Calculated properties

Within HSE06, Cs₃ScF₆ (cesium hexafluoroscandate) (Fm3̄m) is found to have a computed Eg (direct) of 8.345 eV.
ZrTl₆ (Fm3̄m) (on the lattice of ZrIn6) was studied in PET-MAD-S 1.6 (machine-learned potential), where its bulk modulus B equals 69 GPa.
Ba₂MoO₅ (I4mm) was studied in r²SCAN, where its computed electronic band gap equals 3.39 eV.
CdPtSn (F4̄3m) was studied in rVV10, where its formation enthalpy equals -0.38 eV/atom.
Within HSE06, D022 TaPd3 (I4/mmm) is found to have a second-order elastic constant C13 of 175.2 GPa, a second-order elastic constant C33 of 341.5 GPa, a second-order elastic constant C44 of 121.7 GPa, a Poisson's ratio νH in the Hill approximation of 0.319, a polycrystalline longitudinal elastic wave velocity vl of 5.107 km s⁻¹ and a transverse elastic wave velocity in the polycrystal of 2.634 km s⁻¹.
Within r²SCAN, CrFePt₆ (P4/mmm) (+1.6% biaxial strain in the (110) plane, other dimensions held) is found to have a computed electronic band gap of 0.00 eV.
Within GGA-PBEsol, Ti₂NbSn (P4₂/mmc) is found to have a mean atomic volume of 17.7 A^3/atom.
SrCuInS₃ (Cmcm) was studied in r²SCAN, where its formation enthalpy equals -1.18 eV/atom.
Within HSE06, PbBeZn₂S₄ (P3m1) is found to have a mean atomic volume of 21.2 A^3/atom.
Within PET-MAD-S 1.6 (machine-learned potential), Pb₂MgZnSe₄ (Pm) is found to have a formation enthalpy of -0.82 eV/atom.
AlGa₄NP₄ (R3m) (-1.5% biaxial strain in the (0001) plane) was studied in rMS-RPBEl, where its mean atomic volume equals 18.1 A^3/atom.
BaF2 (P63/mmc) was studied in EV93, where its electron band mass equals 0.66 mₑ.
Within PET-OMat-S (machine-learned potential), WNb₅Al₂ (P4̄m2) (remark: without LO-TO splitting) is found to have a highest-frequency Γ mode without LO–TO splitting of 298 cm-1.
Experiment gives unstrained TiSe2 (P-3m1) a volume of 21.60 Å³/atom (diffraction). Within r²SCAN+D3(BJ), TiSe₂ (titanium diselenide) (P6₃mc) (+1.6% biaxial strain in the (0001) plane) is found to have a mean atomic volume of 22.7 A^3/atom.
Within optB88-vdW, Mg₅PdIn₂ (I4/mmm) (remark: doubtful) is found to have a N(E) within ~0.2 eV of EF of 0.326 states/eV per atom.
Within MACE-MPA-0 (machine-learned potential), Ti₂TaNbNi₂Al₁₀ (I4/mmm) (remark: without LO-TO splitting) is found to have a highest-frequency Γ mode without LO–TO splitting of 365 cm-1.
La₂Pd₄GaAl₃ (P4̄m2) was studied in AM05, where its mean atomic volume equals 19.2 A^3/atom.
U3Ru2NiAl3 (P-62m) was studied in GGA-PBEsol, where its a equals 6.760 Å, its unit cell dimension c equals 3.944 Å, its D_calc equals 11.23 g/cm³ and its nearest-neighbor distance averaged over all atoms equals 2.654 Å.
AgCu₂Al (P4/mmm) was studied in MACE-MPA-0 (machine-learned potential), where its mean atomic volume equals 14.0 A^3/atom.
In experiments on unstrained Ge (Fd-3m), the electron mass is 0.082 m_e (light electrons (smaller of two masses)). Ge (P43212) (-0.5% biaxial strain in the (001) plane) was studied in HSE06, where its electron band mass equals 0.11 mₑ.
Ti₁₅Al₆Bi₂As (Fmmm) was studied in PET-MAD-S 1.6 (machine-learned potential), where its lowest Γ-point phonon frequency excluding acoustic modes (imaginary reported as negative) equals 62.77 cm-1.
Cu₅PO₄Te (P4/nmm) was studied in r²SCAN+D4, where its computed electronic band gap equals 1.17 eV.
Within GGA-PBEsol, RbKNaAs (P6₃mc) is found to have a second-order elastic constant C33 of 21.97 GPa, a second-order elastic constant C44 of 9.17 GPa, a median optical transition energy of 2.323 eV, a Poisson's ratio νH in the Hill approximation of 0.248, a polycrystalline longitudinal elastic wave velocity vl of 3.214 km s⁻¹ and a transverse elastic wave velocity in the polycrystal of 1.860 km s⁻¹.
Within SCAN+rVV10, Pb7S5Se2 (R-3m) is found to have a computed electronic band gap of 0.58 eV.
Within PET-MAD-S 1.6 (machine-learned potential), Sc₄C₂SbAs (P6̄m2) (+1% biaxial strain in the (11-20) plane) is found to have an elastic strain energy of 1.899 meV atom⁻¹ and a mean in-plane stress σ∥ (positive = tensile) of 1.730 GPa.
Ti₂WMoS₈ (Pmm2) was studied in r²SCAN+rVV10, where its D_calc equals 4.681 g/cm³, its nearest-neighbor distance averaged over all atoms equals 2.415 Å, its a equals 3.248 Å, its unit-cell edge length b equals 12.27 Å, its unit cell dimension c equals 5.628 Å and its avg. NN distance at the W site (6 neighbors) equals 2.420 Å.
BaAu5 (P6/mmm) was studied in LDA (remark: doubtful: it includes the strain energy of another functional's geometry), where its formation enthalpy equals -0.27 eV/atom.
CoNi (R3̄m) was studied in optB86b-vdW, where its mean atomic volume equals 10.6 A^3/atom.
BaTaRhO₆ (P312) was studied in LDA, where its mean atomic volume equals 14.6 A^3/atom.
Rh₇Co (Fm3̄m) was studied in mBEEF (remark: not the ground state), where its total magnetic moment per atom equals 0.49 Bohr magnetons per atom.
BaHSI (P6₃mc) was studied in SevenNet-0 (machine-learned potential), where its polycrystalline shear modulus in the Voigt-Reuss-Hill approximation equals 3.01 GPa, its Hill-averaged Young's modulus equals 8.44 GPa, its second-order elastic constant C11 equals 20.76 GPa, its second-order elastic constant C12 equals 13.41 GPa, its second-order elastic constant C13 equals 10.39 GPa and its second-order elastic constant C33 equals 18.37 GPa.
Within GGA-PBEsol, MoCr2Ge (Ama2) (at 3 GPa) is found to have a mean atomic volume of 12.6 A^3/atom.